DFT results

TaCrGe (P4/nmm)
functional: r2SCAN
B0: 167 GPa

LuNi2Si (P63/mmc)
functional: r2SCAN
B0: 127 GPa

Ce3Sn (Pm-3m)
functional: r2SCAN
B0: 38 GPa

UOCl3 (Cmcm)
functional: r2SCAN+rVV10
B0: 35 GPa

FeAlO(PO4) (C2/m)
functional: r2SCAN
B0: 90 GPa

SrIr2SiAs (P4/nmm)
functional: r2SCAN
B0: 95 GPa

LiAlO2 (Pmmn)
functional: r2SCAN
B0: 159 GPa

TiTa3B2N2 (Pmmn)
functional: r2SCAN
B0: 309 GPa

MgGa4 (I4/m)
functional: PBE
B0: 48 GPa

cerium phosphide (CeP) (Fm-3m)
functional: PBE
B0: 71 GPa

HfCu (P4/nmm), NM calculation
functional: PBE
B0: 127 GPa

CrNiB (Pnma), NM calculation
functional: r2SCAN
B0: 298 GPa

BaFeSi2O6 (I4/mmm)
functional: r2SCAN+rVV10
B0: 86 GPa

ScFe2Si2 (I4/mmm)
functional: r2SCAN
B0: 133 GPa

BaLaAgTe3 (Cmcm)
functional: r2SCAN+rVV10
B0: 37 GPa

ScCuGe (P-6m2)
functional: r2SCAN
B0: 109 GPa

LiBeSb (F-43m)
functional: r2SCAN
B0: 58 GPa

CdPbPo2 (R-3m)
functional: r2SCAN+rVV10
B0: 47 GPa

barium monoxide (BaO) (P63/mmc)
functional: r2SCAN
B0: 61 GPa
expt.: BaO (Fm-3m): bulk modulus 74.06 GPa (298 K, isothermal)

TlAlTi3O8 (R-3m)
functional: r2SCAN+rVV10
B0: 66 GPa

Ba2SrMoO6 (P21/c)
functional: r2SCAN
B0: 112 GPa

EuRh3B2 (P6/mmm)
functional: r2SCAN
B0: 207 GPa

GdBO3 (P21/c)
functional: r2SCAN
B0: 114 GPa
expt.: GdBO3 (monoclinic pseudo-vaterite, C2/c): bulk modulus 170 GPa (nanostructure, 300 K, synchrotron powder XRD in diamond anvil cell)

Li3Ge2Si4N9 (Cm)
functional: r2SCAN
B0: 156 GPa

ordered Cs0.5K0.5CaF3 (Fm-3m), NM calculation
functional: r2SCAN
B0: 55 GPa

tantalum borate (TaBO4) (I41/a)
functional: r2SCAN
B0: 320 GPa

V5Ge3 (I4/mcm)
functional: r2SCAN
B0: 144 GPa

EuCuP (P63/mmc)
functional: r2SCAN
B0: 80 GPa

Fe2NiP6 (Pnnm)
functional: PBE
B0: 164 GPa

ScWC2 (I41/amd)
functional: r2SCAN
B0: 278 GPa

Lu3TlN (Pm-3m)
functional: r2SCAN
B0: 105 GPa

vanadium(V) oxide (V2O5) (C2/m)
functional: r2SCAN+rVV10
B0: 55 GPa
expt.: V2O5 (Pmmn): bulk modulus 50 GPa